V2Ba2Te2O11 [P2_1/m, monoclinic] was studied in DFT-LDA, where its volume per atom equals 15.2 A^3/atom. Experiment gives it a volume of 16.18 Å³/atom (293 K, diffraction).
Within QSGW with the vertex, chalcopyrite zinc tin arsenide (structure from r2SCAN with the rVV10 vdW correction) is found to have a calculated min. direct gap of 0.85 eV. In experiments on it, the band gap is 0.7 eV.
Within DFT-LDA, AsSeI [P2_1/c, monoclinic] is found to have a volume per atom of 26.9 A^3/atom. Measurements on it find a volume of 30.09 Å³/atom (diffraction).
Within revPBE, PbLi2GeS4 [I-42m, tetragonal] is found to have a calculated bandgap energy of 2.23 eV. Measurements on it find a band gap of 2.41 eV (tetragonal).
GaVNi2 [Fm-3m, cubic] was studied in r2SCAN meta-GGA, where its formation energy per atom equals -0.30 eV atom⁻¹.
Within PBE0, zinc-blende CuCl [F-43m] is found to have an optical dielectric constant of 3.63. When CuCl (F-43m) is measured, the electronic permittivity is 3.61.
Within HSE06 hybrid DFT, DGG [Ia-3d, cubic] (using the HSE06+D3 relaxed structure) (remark: of the electrons alone, at long wavelengths) is found to have an index of refraction of 1.92 and a birefringence magnitude of 0.000.
kotoite-type magnesium orthoborate was studied in RPBE (remark: of the electrons alone, at long wavelengths), where its index of refraction equals 1.69 and its birefringence magnitude equals 0.0268. When it is measured, the refractive index is 1.673 (kotoite, at 589 nm, greatest principal value).
Within revPBE, lanthanum oxytelluride [I4/mmm, tetragonal] is found to have an a of 4.165 Å and a unit-cell edge length c of 13.334 Å. Experiment gives it a = 4.12, c = 13.1 Å (tetragonal).
T′-neodymium cuprate was studied in PBE0 (remark: without LO-TO splitting), where its highest phonon wavenumber at q = 0 (without LO–TO splitting) equals 521 cm^-1. In the lab, it shows a highest zone-centre phonon of 511 cm⁻¹ (tetragonal T' structure, single crystal, infrared reflectivity).
geikielite (magnesium metatitanate) [R-3, rhombohedral] was studied in r2SCAN meta-GGA, where its frequency of the highest optical mode at Γ with LO–TO splitting equals 815 cm^-1.
zinc tungstate [P2/c, monoclinic] (at the r²SCAN equilibrium geometry) was studied in r2SCAN0, where its calculated bandgap energy equals 5.45 eV.